Simulation summary

[GLLB-SC] MgB2ZrO6 [R-3], -1.5% biaxial strain in the (0001) plane: hole mass (harmonic mean over directions) = 2.933 m_e
[SCAN] GeSe [P63/mmc]: density of states within about 0.2 eV of the Fermi level = 0.132 states/eV per atom
[SevenNet-0 (machine-learned potential)] Co3Cu3Sn2 [Pmm2]: volume = 13.5 Å³/atom
[DFT (PBE)] Fe2Mo [P63/mmc] (remark: doubtful: the average over energy may be far from the value at the Fermi level itself, and can even change the other way): spin polarisation near the Fermi level = 9.90 %
[HSEsol] Pb3ZnSnS5 [I4mm]: calculated band gap = 0.81 eV
[optB88-vdW] ordered SnS1.5Se0.5 [P3m1]: mean electron effective mass = 0.35 m_e
[r2SCAN meta-GGA] NiSi2 [Fm-3m]: formation energy = -0.35 eV/atom; vs measured: formation enthalpy -0.296 eV/atom
[DFT (PBE)] cubic diamond (C), +1% biaxial strain in the (110) plane: energy relative to the unstrained cell = 3.865 meV/atom, mean in-plane stress, positive in tension = 11.66 GPa
[DFT (PBEsol)] BaLaCo2O6 [P4/mmm], -1% biaxial strain in the (001) plane (remark: doubtful): net magnetic moment = 0.43 μB/atom; vs measured: unstrained Ba0.5La0.5CoO3 (P4/mmm): saturation moment per atom 0.3 μB (5 K, SQUID magnetometry)
[mBJ] MgZn2S3 [Cm], Cm order: calculated band gap = 4.14 eV
[MACE-MPA-0 (machine-learned potential)] PdSi [P4/nmm]: volume = 14.1 Å³/atom; vs measured: PdSi (Pnma): volume 14.51 Å³/atom (diffraction)
[MACE-MPA-0 (machine-learned potential)] NaCa2V3O10 [P4/mmm]: volume = 12.6 Å³/atom
[MS2] klockmannite CuSe [P63/mmc], +1.6% uniaxial strain along [0001]: density of states within about 0.4 eV of the Fermi level = 0.329 states/eV per atom
[DFT (PBEsol)] ordered Na0.5Li0.5S [P63/mmc], -3% biaxial strain in the (0001) plane: volume = 18.3 Å³/atom
[DFT (PBEsol)] TiNbCN [P-6m2]: volume = 12.0 Å³/atom
[PBE+D3] SbI3Cl8 [P-1], +1% uniaxial strain along [100] (remark: doubtful): hole mass (harmonic mean over directions) = 3.536 m_e
[GFN1-xTB (tight binding)] SnGe9 [R3m], -3.6% uniaxial strain along [1-100]: calculated band gap = 0.00 eV; vs measured: Ge0.9Sn0.1 (alloy, Fd-3m): smallest direct gap 0.53 eV (film, 59 nm, 82 K, photovoltage spectroscopy)
[HSE06@PBE] ordered AlP0.5As0.5 [R3m]: calculated band gap = 2.05 eV
[EAM (force field)] B2 W0.5Mo0.5, +1.5% biaxial strain in the (001) plane: volume = 16.2 Å³/atom
[DFT-LDA] sinoite (Si2N2O), -2% uniaxial strain along [100]: calculated smallest direct gap = 5.096 eV
[r2SCAN meta-GGA] Sn2O3 [P21/c]: formation energy = -1.59 eV/atom
[DFT (PBEsol)] PbHgSSe [R3m]: formation energy = -0.20 eV/atom
[DFT (PBEsol)] ordered Ga0.25Al0.75As [P-3m1], -3.6% biaxial strain in the (11-20) plane: calculated band gap = 0.00 eV; vs measured: unstrained Ga0.25Al0.75As (alloy, F-43m): band gap 2.0 eV (300 K, indirect, Schottky barrier photoresponse)
[r2SCAN meta-GGA] Ba2YCu3O8 [P4/mmm], at 8 GPa: change in volume = -4.811 %
[rigid-ion Morse (force field)] MnZn5O6 [P3m1]: shear modulus (Hill average) = 33.97 GPa, Young's modulus (Hill average) = 94.13 GPa, elastic constant C11 = 191.5 GPa, elastic constant C12 = 126.1 GPa, elastic constant C13 = 111.2 GPa, elastic constant C33 = 161.5 GPa
[HSE06@PBE] ordered Mg0.75Zn0.25Se [Cm]: calculated band gap = 2.91 eV
[SCAN] CuS [F-43m]: density of states within about 0.2 eV of the Fermi level = 0.799 states/eV per atom, mean Fermi velocity = 5.022 10⁵ m/s
[DFT (PBEsol)] GaAlN2 [P3m1], +1% biaxial strain in the (0001) plane: calculated band gap = 2.76 eV
[DFT (PBEsol)] Sc2GaN3 [P-3m1] (remark: without LO-TO splitting): highest zone-center phonon frequency = 650 cm-1
[DFT (PBE)] Sc2Se3, 2D form: electron affinity = 4.51 eV
[r²SCAN+rVV10] D022 VAl3: volume = 14.4 Å³/atom
[MACE-MPA-0 (machine-learned potential)] Ba3ZrTi2O9 [Pmm2], +2% uniaxial strain along [001]: volume = 14.3 Å³/atom